First-principles data

We ran HSE06+D3(BJ) on MgCdHF₃ (space group Cmcm, No. 63) (+1% biaxial strain parallel to (001)) and found that its calculated E_gap is 5.98 eV.

When SC16 gallium arsenide (P = 6 GPa) is calculated with r2SCAN meta-GGA, the calculated E_gap is 0.00 eV. In the lab, GaAs (ZnS type, F-43m) at ambient pressure shows a band gap of 1.35 eV (298 K).

When Mg₂HfZrO₆ (space group P4/mmm, No. 123) is calculated with HSE06@PBE, the calculated E_gap is 2.19 eV.

We ran PBE0@PBE on Sn₄S₅Se₃ (space group Cm, No. 8) (-1.5% equibiaxial strain in (001), other strain components zero) and found that its calculated E_gap is 1.83 eV. Experimentally, unstrained SnS1.25Se0.75 (alloy, P-3m1) has an optical gap of 1.71 eV (300 K, piezoreflectance).

We ran r2SCAN meta-GGA on Sn4S7Se (space group R3m) and found that its calculated E_gap is 1.25 eV.

We ran GW (G0W0 from PBE) on cubic perovskite barium titanate (+2% equibiaxial strain in (001), other strain components zero) and found that its calculated E_gap is 2.80 eV. In the lab, unstrained BaTiO3 (Pm-3m) shows a band gap of 3.41 eV (thermal gap from high-temperature equilibrium conductivity (above 600 C), conductivity minimum vs PO2).

We ran WC on rock-salt calcium telluride (ε_[001] = +1%, uniaxial) and found that its calculated E_gap is 1.40 eV. In the lab, unstrained CaTe (Fm-3m) shows an optical gap of 4.1 eV.

We ran PBE+D3(BJ) on VMoS4 (space group P-6m2) and found that its calculated E_gap is 0.00 eV.

When InHF₂ (space group P4/mmm, No. 123) (+3% equibiaxial strain in (001), other strain components zero) is calculated with GW (G0W0 from PBE), the calculated E_gap is 2.75 eV.

When Li₂TaNbO₆ (space group R3̄, No. 148) is calculated with RPBE, the calculated E_gap is 2.73 eV.

When MgGe₂ZrO₅ (space group P3m1, No. 156) (+0.75% biaxial strain parallel to (0001)) is calculated with r2SCAN meta-GGA, the calculated E_gap is 1.32 eV.

When AgGaSSe (space group P3m1) is calculated with HSE06 hybrid DFT, the calculated E_gap is 0.00 eV. As measured, AgGaSSe (alloy, I-42d) has a band gap of 2.33 eV (nanostructure, UV-vis absorption edge extrapolation).

When LaBiAl₂O₆ (space group I4̄2m, No. 121) is calculated with HSE06@PBE, the calculated E_gap is 3.91 eV.

When marcasite iron disulfide (space group Pnnm, No. 58) is calculated with GW (G0W0 from PBEsol) (remark: doubtful: the step to a band edge, which was taken from another method's bands, may not hold here), the calculated E_gap is 0.66 eV.

We ran HSE06@PBE on silicon carbide (space group P6₃mc, No. 186) (+1% biaxial strain parallel to (0001)) (remark: doubtful: the k-mesh, or the interpolation on it, may be too coarse) and found that its calculated E_gap is 2.84 eV. In experiments on unstrained SiC (4H), the band gap is 3.2 eV (approximate value).

When CdZn₇S₈ (space group P3m1, No. 156) (under +1.8% shear between [0001] and [11̄00]) is calculated with HSE06@PBE, the calculated E_gap is 2.57 eV.

When Hf₃ZrO₈ (space group P4̄2m, No. 111) is calculated with r2SCAN meta-GGA, the calculated E_gap is 4.95 eV.

We ran DFT-LDA on ScYAl₂O₆ (space group P4/mmm, No. 123) (P = 20 GPa) and found that its calculated E_gap is 1.88 eV.

When Zr₅C₂N₃ (space group R3̄m, No. 166) (-1.5% biaxial strain parallel to (0001)) is calculated with r2SCAN meta-GGA, the calculated E_gap is 0.00 eV.

We ran HSE06@PBE on rutile germanium dioxide (space group P4₂/mnm, No. 136) (+1.5% biaxial strain parallel to (110)) and found that its calculated E_gap is 2.56 eV. Experimentally, unstrained GeO2 (rutile, P42/mnm) has an optical gap of 5.35 eV (direct-allowed transition).

When hexagonal niobium diboride (-1.2% biaxial strain parallel to (0001)) is calculated with vdW-DF-cx, the calculated E_gap is 0.00 eV. Experiment gives unstrained NbB2 (P6/mmm) a band gap of 0 eV (a metal, no gap).

When Hf₂GeTiO₈ (space group P4̄2m, No. 111) (with the lattice vectors of Hf₂ZrTiO₈) is calculated with r2SCAN+rVV10, the calculated E_gap is 2.74 eV.

We ran GGA-PBEsol on CuSbS₂O₈ (space group Pm, No. 6) (-0.8% biaxial strain parallel to (001)) (remark: doubtful: the gap is so narrow that the bands may be crossed or inverted) and found that its calculated E_gap is 0.07 eV.

When arsenic pentoxide (space group Fdd2, No. 43) is calculated with HSE06@PBE, the calculated E_gap is 4.03 eV.